Calculated properties

PET-OMat-S (machine-learned potential) predicts that Pd3Pt2Ni3 in R3m (remark: without LO-TO splitting) has a top zone-centre optical mode of 247 1/cm.
MACE-MPA-0 (machine-learned potential) predicts that BaLaFeTaO6 in I-4 (remark: without LO-TO splitting) has a top zone-centre optical mode of 727 1/cm.
PET-OMat-S (machine-learned potential) gives Pu2Ir in P-62m (remark: without LO-TO splitting) a top zone-centre optical mode of 115 1/cm.
PET-OMAD-S (machine-learned potential) predicts that Nb3TiC2Sn2 in P3m1 (remark: without LO-TO splitting) has a top zone-centre optical mode of 632 1/cm.
SevenNet-l3i5 (machine-learned potential) gives Pb2SnHg2S5 in R3m (remark: without LO-TO splitting) a top zone-centre optical mode of 240 1/cm.
HSE06 hybrid DFT predicts that Cr6AlP in Pm-3 (remark: without LO-TO splitting) has a top zone-centre optical mode of 452 1/cm.
SevenNet-0 (machine-learned potential) predicts that VCoGe2 in P4/nmm (remark: doubtful: it relaxed to a cell whose proportions differ from the given one's by over 8%; without LO-TO splitting) has a top zone-centre optical mode of 278 1/cm.
SevenNet-l3i5 (machine-learned potential) predicts that KAgGaBO4 in I-4 (remark: without LO-TO splitting) has a top zone-centre optical mode of 843 1/cm.
MACE-MPA-0 (machine-learned potential) gives Mg6Ir2Ag in P-3m1 (remark: without LO-TO splitting) a top zone-centre optical mode of 312 1/cm.
PET-OMat-S+D3(BJ) (machine-learned potential) predicts that triclinic tetrathiafulvalene (C6H4S4) (remark: without LO-TO splitting) has a top zone-centre optical mode of 3166 1/cm.
DFT (PBEsol) predicts that Mg3NbN3 in Cmcm (remark: without LO-TO splitting) has a top zone-centre optical mode of 820 1/cm.
PET-MAD-S 1.6 (machine-learned potential) predicts that NiPdGe2O8 in Imm2 (remark: without LO-TO splitting) has a top zone-centre optical mode of 815 1/cm.
DFT (PBEsol) predicts that In3GaP3Sb in Cm (remark: without LO-TO splitting) has a top zone-centre optical mode of 338 1/cm.
PET-OMat-S (machine-learned potential) predicts that Ba2SrHgO4 in P2/m (remark: without LO-TO splitting) has a top zone-centre optical mode of 441 1/cm.
MACE-MPA-0 (machine-learned potential) predicts that PdPtFeTe6 in P312 (remark: without LO-TO splitting) has a top zone-centre optical mode of 181 1/cm.
DFT (PBEsol) gives rock-salt indium(III) phosphide (remark: without LO-TO splitting) a top zone-centre optical mode of 172 1/cm. In experiments on InP (zinc blende, F-43m), the highest zone-centre phonon is 305 cm⁻¹ (single crystal, 300 K, Raman scattering).
SevenNet-l3i5+D3(BJ) (machine-learned potential) gives Sr2Sc2O5 in P4/mmm (remark: without LO-TO splitting) a top zone-centre optical mode of 736 1/cm.
DFT-LDA gives CoCu3 in I4/mmm (remark: without LO-TO splitting) a top zone-centre optical mode of 288 1/cm.
HSE06 hybrid DFT predicts that Mg4IrPtIn2 in P-6m2 (remark: without LO-TO splitting) has a top zone-centre optical mode of 300 1/cm.
CHGNet 0.3.0 (machine-learned potential) predicts that Pb2NiWO6 (lead nickel tungstate) in C2/m (remark: without LO-TO splitting) has a top zone-centre optical mode of 796 1/cm.
PET-OMAD-S (machine-learned potential) gives Nb5In3 in Cmmm (remark: without LO-TO splitting) a top zone-centre optical mode of 225 1/cm.
DFT (PBEsol) predicts that WCo2Al in Fm-3m (remark: without LO-TO splitting) has a top zone-centre optical mode of 332 1/cm.
r2SCAN+D3(BJ) gives C14H8S6 in P21/c (at 1 GPa) (remark: without LO-TO splitting) a top zone-centre optical mode of 3281 1/cm.
PET-OMat-S (machine-learned potential) predicts that Ir2CoPdSi2 in P3m1 (remark: without LO-TO splitting) has a top zone-centre optical mode of 357 1/cm.
DFT (PBEsol) predicts that NbNiAs in P-62m (remark: without LO-TO splitting) has a top zone-centre optical mode of 294 1/cm.
PET-OMat-S (machine-learned potential) predicts that ScNbRu in Pmmm (remark: without LO-TO splitting) has a top zone-centre optical mode of 304 1/cm.
HSE06 hybrid DFT predicts that Ir4In3Sn3 in P2/m (remark: without LO-TO splitting) has a top zone-centre optical mode of 204 1/cm.
DFT (PBEsol) predicts that CdAlSbSe in R3m (remark: without LO-TO splitting) has a top zone-centre optical mode of 338 1/cm.
MACE-MPA-0 (machine-learned potential) gives Co2NiSn in P4/mmm (remark: doubtful: it relaxed to a cell whose proportions differ from the given one's by over 8%; without LO-TO splitting) a top zone-centre optical mode of 235 1/cm.
r2SCAN+D3(BJ) gives CS2 (carbon disulphide) in Pnma (at 1 GPa) (remark: without LO-TO splitting) a top zone-centre optical mode of 1570 1/cm. Measurements on CS2 (Cmce) at ambient pressure find a highest zone-centre phonon of 1530 cm⁻¹ (ATR infrared).
rev-vdW-DF2 predicts that Sb2S2Se in R3m (remark: without LO-TO splitting) has a top zone-centre optical mode of 259 1/cm.
r2SCAN+D3(BJ) predicts that C34H42N6NiS4 in P-1 (at 1 GPa) (remark: without LO-TO splitting) has a top zone-centre optical mode of 3237 1/cm.